First-principles data

TiV2Mo (Fm-3m), (110) surface, 8.6 Å film by HSEsol → theoretical energy band gap 0.00 eV
monoclinic WPt2 (C2/m) by r2SCAN meta-GGA → theoretical energy band gap 0.00 eV
rhombohedral TaNiSi (R-3m) by HSE06 hybrid DFT → theoretical energy band gap 0.00 eV
tetragonal Cs2AlH5 (P4/mmm) by HSE06 hybrid DFT → theoretical energy band gap 3.16 eV
cubic TiAuZn2 (Fm-3m) by r2SCAN meta-GGA → theoretical energy band gap 0.00 eV
orthorhombic MgHgZnS3 (Imm2), (010) surface plane, 4.0 Å film by DFT-LDA → theoretical energy band gap 2.04 eV
cubic CuPtSb (F-43m), (110) surface plane, 8.6 Å film by HSE06 hybrid DFT → theoretical energy band gap 0.00 eV
orthorhombic Sn2Te3 (Pnma), ultrathin sheet, 1 layer by HSE06 hybrid DFT → theoretical energy band gap 0.46 eV
NbSe2 (Cmcm) by DFT-LDA → theoretical energy band gap 0.00 eV; vs experiment: NbSe2 (2H, P63/mmc): band gap 0 eV (a metal, no gap)
TiNb, (110) slab, about 10 Å thick by HSE06 hybrid DFT → theoretical energy band gap 0.00 eV
monoclinic SrCaYO3 (C2/m) by r2SCAN meta-GGA → theoretical energy band gap 0.00 eV
monoclinic Ba2Ag2Al2GaSn3 (C2) by r2SCAN meta-GGA → theoretical energy band gap 0.00 eV
rhombohedral LaPt4CuGa2 (R-3m) by HSE06 hybrid DFT → theoretical energy band gap 0.00 eV
orthorhombic InAl2P2As (Imm2) by r²SCANh → theoretical energy band gap 2.13 eV
tetragonal Ti2WCu (P4/mmm), (110) surface plane, 8.9 Å film by DFT (PBEsol) → theoretical energy band gap 0.00 eV
trigonal AgCu4Al3 (P3m1), (11-20) surface plane, 4.1 Å film by HSE06 hybrid DFT → theoretical energy band gap 0.00 eV
hexagonal Hf6PtSe2 (P-62m), (10-10) surface plane, 6.4 Å film by HSE06 hybrid DFT → theoretical energy band gap 0.00 eV
VPd3, (111) slab, about 11 Å thick, with Pt for the outermost Pd by DFT (PBEsol) → theoretical energy band gap 0.00 eV
orthorhombic In5Sb2PS3 (Pmm2) by sX-LDA → theoretical energy band gap 0.37 eV
cubic YMo4Cu3O12 (Im-3) by EV93 → theoretical energy band gap 0.00 eV
AlB2N2P (I-4m2), (100) surface, 4.5 Å film by HISS → theoretical energy band gap 0.00 eV
LaSc2Al3 (P4/mmm), (110) surface, 9.8 Å film by r2SCAN meta-GGA → theoretical energy band gap 0.00 eV
tetragonal Cd2OS (I-42d), (110) surface plane, 3.9 Å film by r2SCAN meta-GGA → theoretical energy band gap 1.91 eV
BiInS3 (Pnma), (001) surface, 13.0 Å film by GW (G₀W₀@r²SCAN) → theoretical energy band gap 2.87 eV; vs experiment: BiInS3 (Pnma): band gap 1.3 eV (film, 500 nm, optical absorption)
cubic MgLaCuZn (F-43m), (110) surface plane, 12.2 Å film by vdW-DF → theoretical energy band gap 0.00 eV
CuIn2AsS2 (I-4m2) by HSE06 hybrid DFT → theoretical energy band gap 0.64 eV
rhombohedral InBP2 (R3m), (11-20) surface plane, 7.3 Å film by HSE06 hybrid DFT → theoretical energy band gap 1.46 eV
Ag5Sn, (010) slab, about 9 Å thick ({110} on the underlying cubic axes), with Cu for the outermost Ag by HISS → theoretical energy band gap 0.00 eV
tetragonal Pd6SnTe2 (I4mm), (100) surface plane, 8.0 Å film by HSE06 hybrid DFT → theoretical energy band gap 0.00 eV
Ti2Nb2In (C2/m), (110) surface, 12.7 Å film by HSE12s → theoretical energy band gap 0.00 eV
tetragonal Ti5ZnGa2 (I4/mmm), (100) surface plane, 7.9 Å film by HSE06 hybrid DFT → theoretical energy band gap 0.00 eV
orthorhombic Np, (001) surface plane, 5.9 Å film by LDA+SOC → theoretical energy band gap 0.00 eV; vs experiment: bulk Np (Pnma): band gap 0 eV (a metal, no gap)